Simulation summary

Q: What does HSE06+D3(BJ) give for rhombohedral yttrium oxyiodide [R-3m, no. 166] (+2.4% (0001) biaxial strain)?
A: The calculated minimum vertical band gap is 3.573 eV.

Q: What does HSE06 give for Mg2V2O7 [P-1]?
A: The calculated minimum vertical band gap is 4.601 eV and the directionally averaged hole effective mass (harmonic mean) is 3.009 m_0.

Q: What does HISS+SOC give for C26H10N4Se4 [P-1] (on the lattice of C26H10N4S4)?
A: The calculated minimum vertical band gap is 0.887 eV.

Q: What does HSE06@PBE give for Na4SrTe2F2 [P4/mmm] (at 2 GPa)?
A: The calculated minimum vertical band gap is 1.171 eV.

Task: estimate the HSE06@PBE result for monoclinic Cd<sub>6</sub>S<sub>5</sub>Te [C2, no. 5].
Answer: calculated minimum vertical band gap 1.645 eV

Task: estimate the HSE06 result for monoclinic ordered In<sub>0.4</sub>Al<sub>0.6</sub>N [C2/m, no. 12] (+2% (001) biaxial strain, out-of-plane dimension fixed).
Answer: calculated minimum vertical band gap 3.229 eV

Q: What does HSE06 give for tetragonal Sr<sub>4</sub>ZnCdSi<sub>4</sub>O<sub>2</sub>S<sub>12</sub> [P-4, no. 81]?
A: The calculated minimum vertical band gap is 4.493 eV, the directionally averaged hole effective mass (harmonic mean) is 1.285 m_0, the VRH shear modulus G is 16.64 GPa, the aggregate Young's modulus Y (VRH) is 44.35 GPa, the second-order elastic constant C<sub>11</sub> is 81.27 GPa and the second-order elastic constant C<sub>12</sub> is 33.82 GPa.

Task: estimate the B3PW91 result for orthorhombic InGa<sub>3</sub>P<sub>2</sub>Sb<sub>2</sub> [Cmm2, no. 35] (+3% axial strain along [100] at fixed cross-section).
Answer: calculated minimum vertical band gap 0.786 eV

Q: What does HSE06+D3 give for triclinic CH<sub>3</sub>F<sub>2</sub>NOS [P-1, no. 2] (at a pressure of 0.5 GPa)?
A: The calculated minimum vertical band gap is 7.105 eV.

Q: What does GW (G0W0@HSE06) give for rhombohedral Ag<sub>3</sub>GeF<sub>7</sub> [R3m, no. 160] (-1.5% uniaxial strain parallel to [11-20])?
A: The calculated minimum vertical band gap is 4.057 eV.

Q: What does HSE06 give for Cs2UO4 [I4/mmm] (+0.75% biaxial strain in the (001) plane)?
A: The calculated minimum vertical band gap is 3.814 eV.

Q: What does PBEsol give for rhombohedral Mg<sub>4</sub>Zn<sub>3</sub>O<sub>7</sub> [R-3m, no. 166] (-1% (0001) biaxial strain)?
A: The calculated minimum vertical band gap is 2.396 eV.

Task: estimate the LDA result for orthorhombic Ga<sub>6</sub>AlPSb<sub>6</sub> [Imm2, no. 44] (-1% (001) biaxial strain) (remark: doubtful: the gap is so narrow that the bands may be crossed or inverted).
Answer: calculated minimum vertical band gap 0.102 eV

Task: estimate the TM result for tetragonal CaPb<sub>4</sub>Te<sub>5</sub> [I4/m, no. 87].
Answer: calculated minimum vertical band gap 1.349 eV

Q: What does DD-PBE0 give for rhombohedral LuSF [R-3m, no. 166] (under +2.25% shear between [0001] and [11-20])?
A: The calculated minimum vertical band gap is 4.770 eV.

Task: estimate the HSEsol result for monoclinic InPS [C2/m, no. 12].
Answer: calculated minimum vertical band gap 1.706 eV

Q: What does DD-RSH-CAM give for monoclinic magnesium metagermanate [P2<sub>1</sub>/m, no. 11] (at a pressure of 4 GPa)?
A: The calculated minimum vertical band gap is 7.478 eV.
Measurements on MgGeO3 (Pbca) at ambient pressure find an optical gap of 5.68 eV (polycrystal, 295 K, diffuse reflectance).

Q: What does HSE06+D3(BJ) give for monoclinic SbS<sub>2</sub> [C2/m, no. 12] (-3% (001) biaxial strain)?
A: The calculated minimum vertical band gap is 2.179 eV.

Q: What does DD-RSH-CAM give for orthorhombic ordered Ga<sub>0.25</sub>Al<sub>0.75</sub>P [Pmm2, no. 25] (-1.5% (100) biaxial strain)?
A: The calculated minimum vertical band gap is 2.133 eV.

Task: estimate the GW (G0W0@PBE) result for Ca3Ga2O6 [I4/mmm] (-1% uniaxial strain along [100]).
Answer: calculated minimum vertical band gap 3.995 eV and median energy of optical excitations 10.24 eV

Q: What does HLE17 give for tetragonal CdHgZn<sub>2</sub>S<sub>4</sub> [I-42m, no. 121] (same cell size and shape as MgHgZn<sub>2</sub>S<sub>4</sub>)?
A: The calculated minimum vertical band gap is 2.067 eV.

Q: What does SCAN give for rhombohedral ordered PbS<sub>0.25</sub>Te<sub>0.75</sub> [R-3m, no. 166] (-1.5% (0001) biaxial strain)?
A: The calculated minimum vertical band gap is 0.579 eV.

Task: estimate the LDA result for h-boron nitride [P6<sub>3</sub>/mmc, no. 194] (-3.6% axial strain along [1-100] at fixed cross-section).
Answer: calculated minimum vertical band gap 3.560 eV
In the lab, BN (hexagonal (h-BN), P63/mmc) shows a smallest direct gap of 6.4 eV (film, 300 K, photocurrent spectroscopy).

Q: What does HSE06 give for orthorhombic Sr<sub>2</sub>ZnPSb [Cmc2<sub>1</sub>, no. 36] (at a pressure of 4 GPa)?
A: The calculated minimum vertical band gap is 0.865 eV and the median energy of optical excitations is 3.875 eV.

Q: What does HSE06 give for Sn5S2Te3 [R-3m] (on the lattice of Pb5S2Te3)?
A: The calculated minimum vertical band gap is 0.342 eV.

Task: estimate the r2SCAN result for Cu2ZnSnS4 [I-4] (at 8 GPa).
Answer: calculated minimum vertical band gap 0.777 eV

Task: estimate the B1WC result for trigonal Ga<sub>7</sub>AlTe<sub>3</sub>Se<sub>5</sub> [P3m1, no. 156] (at a pressure of 8 GPa).
Answer: calculated minimum vertical band gap 1.552 eV

Q: What does HSE06 give for NaCl-type potassium bromide (+3% axial strain along [111] at fixed cross-section)?
A: The calculated minimum vertical band gap is 5.436 eV.
When unstrained KBr (rock salt, Fm-3m) is measured, the band gap is 7.4 eV (mostly low-temperature values).

Task: estimate the HSE06 result for rhombohedral La<sub>4</sub>Ti<sub>3</sub>O<sub>12</sub> [R-3, no. 148] (-0.8% (0001) biaxial strain).
Answer: calculated minimum vertical band gap 4.609 eV
When unstrained La4Ti3O12 (R-3) is measured, the band gap is 3.9 eV (powder, diffuse reflectance).

Task: estimate the LDA result for triclinic C<sub>16</sub>H<sub>4</sub>F<sub>6</sub>P<sub>2</sub>S<sub>2</sub> [P-1, no. 2].
Answer: calculated minimum vertical band gap 1.679 eV

Task: estimate the DD-r²SCANH result for AgNCO [Cm].
Answer: calculated minimum vertical band gap 4.972 eV

Q: What does MGGAC give for monoclinic Y<sub>2</sub>Si<sub>2</sub>S<sub>7</sub> [C2/m, no. 12]?
A: The calculated minimum vertical band gap is 2.848 eV.